Simulation summary

Ag2CdSiTe4 (I-42m) by HSE12 => cell volume per atom 32 Å^3/atom
cubic HfRhP (F-43m, cubic) by LDA => cell volume per atom 17 Å^3/atom
triclinic CsAlC2S5O (P1, triclinic) by HSE => cell volume per atom 22 Å^3/atom
AcF2I (P-3m1) by MACE-MPA-0+D3(BJ) (machine-learned potential) => cell volume per atom 23 Å^3/atom
cubic NbMn4Pb (F-43m, cubic) by LDA (remark: doubtful) => cell volume per atom 13 Å^3/atom
orthorhombic CoNi2CuAl4 (Pmmm, orthorhombic) by HSE => cell volume per atom 12 Å^3/atom
cubic Pd3In (Pm-3m, cubic), (111)-plane biaxial strain: -1.5% by MACE-MPA-0 (machine-learned potential) => cell volume per atom 16 Å^3/atom
γ′-Ni3Al (Pm-3m), +1.2% biaxial strain in the (110) plane by HSE => cell volume per atom 11 Å^3/atom
MnAlGe (Pnma) by r²SCAN => cell volume per atom 13 Å^3/atom; vs experiment: MnAlGe (P4/nmm): volume = 15.15 Å³/atom (diffraction)
Si2CN4 (Aea2), -1% biaxial strain in the (001) plane by r²SCAN => cell volume per atom 13 Å^3/atom
orthorhombic Ca2MgSe3 (Immm, orthorhombic) by GGA-PBEsol => cell volume per atom 24 Å^3/atom
tetragonal Pt3Pd (I4/mmm, tetragonal), (001)-plane biaxial strain: +1.5% by r²SCAN+SOC => cell volume per atom 15 Å^3/atom
KNa2P (Pmmn), -0.75% biaxial strain in the (001) plane by r²SCAN => cell volume per atom 28 Å^3/atom
Rh2CuSi (Fm-3m) by LDA => cell volume per atom 12 Å^3/atom
α-aluminium fluoride (R-3c, rhombohedral) by r²SCAN => cell volume per atom 11 Å^3/atom; vs experiment: volume = 10.92 Å³/atom (diffraction)
orthorhombic YScGe2 (Amm2, orthorhombic) by GGA-PBEsol => cell volume per atom 20 Å^3/atom